Computed values

Formula; Symmetry; System; experimental value; Theory; Remark; Result
As2Au2Ba; P21/m; -; -; HSE03+SOC; -; cell volume per atom 23.0 Å^3/atom
K2SbScTe4; P2/m; -; -; DFT-LDA; -; CBM effective mass 0.20 m_0
PSbSnSr2; P21/m; -; -; HSE06 hybrid DFT; -; calculated Eg^dir 1.218 eV
O2Ru; P42/mnm; -; resistivity = 35 μΩ cm (rutile, single crystal, 295 K); DFT (PBEsol); -; ρ(300 K) 39.2 μΩ·cm
Pb3Se4Sn; R-3m; -3% biaxial strain in the (0001) plane, other dimensions held; -; DFT-LDA; without LO-TO splitting; ω_max(Γ) 175 1/cm
Al2InGaAsSb3; Amm2; on the lattice of Al2InGaPSb3; -; PET-MAD-S 1.6 (machine-learned potential); -; lowest zone-centre optic mode frequency (negative when imaginary) 26.27 1/cm
OSeZn2; I-42d; -; -; r2SCAN meta-GGA; -; calculated E_gap 1.15 eV
Al2AsSb; R3m; -; -; HSE06 hybrid DFT; -; calculated E_gap 1.13 eV
In2SSe5; P1; -1% uniaxial strain along [001]; -; HSE06+D3(BJ); -; cell volume per atom 26.3 Å^3/atom
C15 Co2Zr; -; -1.6% uniaxial strain along [001]; -; TM; -; "D(E) averaged from about 0.2 eV below to about 0.2 eV above EF 1.250 states/eV per atom; E(ε) − E(0) 2.387 meV atom⁻¹; uniaxial normal stress (compression negative) -3.554 GPa"
GeSnTeSe; Cm; -; -; vdW-DF-cx; -; calculated E_gap 0.32 eV
B3CFe8; P422; -; -; r2SCAN meta-GGA; without LO-TO splitting; ω_max(Γ) 579 1/cm
Mg4SeTe3; Pmm2; -; -; r2SCAN meta-GGA; -; cell volume per atom 31.8 Å^3/atom
Na2S4SnZn; I-42m; -; -; r2SCAN meta-GGA; -; "hole effective mass mh* harmonically averaged over directions 1.581 m_0; ω_max(Γ) of the simulation cell 343.8 1/cm"
MoNbRuZr; F-43m; -; -; DFT-LDA; -; "D(E) averaged from about 0.2 eV below to about 0.2 eV above EF 0.755 states/eV per atom; ⟨vF⟩ 4.204 10⁵ m/s"
AgF6Na; R-3; +2% uniaxial strain along [1-100], other dimensions held; -; G0W0+BSE; -; electron–hole binding energy of the lowest direct excitonic state 3.880 eV